First-principles data

| Formula | Symmetry | Functional | Volume per atom [Å3/atom] | experiment |
|---|---|---|---|---|
| dinickel silicide (Ni2Si) | Fm-3m | DFT-LDA | 11.8 | Ni2Si (P63/mmc): volume 10.22 Å³/atom (diffraction) |
| NbTaGe | Fmmm | GGA-PBEsol | 16.6 | - |